Task: estimate the r2SCAN result for AlB2-type CrB2 (P6/mmm).
Answer: elastic shear modulus 198 GPa and Young's modulus 461 GPa
Measurements on CrB2 (P6/mmm) find a shear modulus of 175 GPa (single crystal, 300 K, rectangular parallelepiped resonance) and a Young's modulus of 540 GPa.

Task: estimate the r2SCAN result for ZnWN2 (No. 194).
Answer: elastic shear modulus 108 GPa and Young's modulus 289 GPa